DFT results

Within MACE-MPA-0 (machine-learned potential), PdMn₇ (No. 225) is found to have a lowest optical phonon at the zone centre (negative if imaginary) of 61.92 cm⁻¹.

Within r²SCAN, MnHfH₆ (No. 166) is found to have a density of states within about 0.2 eV of the Fermi level of 0.154 states/eV per atom, a spin polarisation near the Fermi level of -99.59 % and a largest spin moment on one atom of 1.048 μB.

ZrNiCuAl (P63mc) was studied in PET-OMat-S (machine-learned potential), where its formation energy equals -0.5 eV per atom.

ordered AlAs₀.₅Sb₀.₅ (No. 156) (-3.6% biaxial strain in the (10-10) plane) was studied in HSE06, where its calculated band gap equals 0.6 eV.

SrAg₂Se₂ (No. 139) (on the lattice of SrAg2Te2) was studied in HSE06, where its mean distance to the nearest neighbour equals 3.022 Å and its mean distance from the Se site to its 4 nearest neighbours equals 2.886 Å.

Within r²SCAN, IrRu (No. 141) is found to have a resistivity at 300 K of 7 μΩ cm.

SrGaTlS₄ (No. 125) was studied in MACE-MPA-0 (machine-learned potential), where its volume equals 26 Å³ per atom.

Within r²SCAN, BaCa₅Si₂O₂ (No. 44) is found to have a formation energy of -1.5 eV per atom.

Within BEEF-vdW, SnGe3S2Se6 (Pm) is found to have a density of states within about 0.4 eV of the Fermi level of 0.276 states/eV per atom.

rock-salt TaC (Fm-3m) (-1.5% uniaxial strain along [111]) was studied in GGA-PBEsol, where its volume equals 11 Å³ per atom. Experimentally, unstrained TaC (Fm-3m) has a volume of 11.04 Å³/atom (diffraction).

Within BEEF-vdW, SrCdZn₂Si₂ (No. 164) is found to have a volume of 21 Å³ per atom.

ScAuIn (No. 216) was studied in HSE06, where its calculated band gap equals 0.0 eV.

Within LDA, CdSb2 (Pna21) is found to have a volume of 34 Å³ per atom.

Within mBEEF, WNbS₂Se₂ (No. 156) (remark: doubtful: it includes the strain energy of another functional's geometry) is found to have a formation energy of -0.8 eV per atom.

MgZn₂Te₃ (No. 157) was studied in PET-OMAD-S+D3(BJ) (machine-learned potential), where its mean lattice thermal conductivity at 300 K equals 6.143 W/(m K), its lattice thermal conductivity across the c axis at 300 K equals 6.123 W/(m K), its lattice thermal conductivity along the c axis at 300 K equals 6.184 W/(m K) and its mean lattice thermal conductivity at 300 K with a single isotope of each element equals 6.289 W/(m K).

Ca₂Zn₃ (No. 71) was studied in BLYP, where its density of states within about 0.2 eV of the Fermi level equals 0.615 states/eV per atom.